Crystal	Space group	Case	Method	Result	experiment
Cd3S2Se	P31m	-	HSE06@PBE	calculated lowest direct bandgap 1.798 eV	-
ordered Cd0.5Zn0.5S	P3m1	biaxially strained by -2.4% in the (10-10) plane	DFT-r2SCAN	hole effective mass (harmonic mean over directions) 0.576 m₀; energy relative to the unstrained structure 9.289 meV per atom; ⟨σ∥⟩ (tension positive) -2.610 GPa	-
CsCl-type LaAg	Pm-3m	-	revPBE+D3(BJ)	volume 26 Å3/atom	volume = 26.58 Å³/atom (diffraction)
Si4Ge3C	P-43m	-	AM05	volume 18 Å3/atom	-
rhombohedral GaLaO3	R-3c	-	DFT-r2SCAN	volume 12 Å3/atom	volume = 11.91 Å³/atom (diffraction)
Sc2FeNiO6	P21/c	-	PBE+U	volume 10 Å3/atom	-
ordered Cd0.75Mg0.25Se0.75Te0.25	P3m1	+0.5% uniaxial deformation along [11-20]	DFT-PBEsol	average transverse strain -0.180 %	-
CdCl2 (cadmium dichloride)	R-3m	-2% uniaxial deformation along [11-20]	HSE06@PBE	calculated E_gap 4.8 eV	unstrained CdCl2 (R-3m): band gap = 6.4 eV (single crystal, near-normal-incidence reflectance)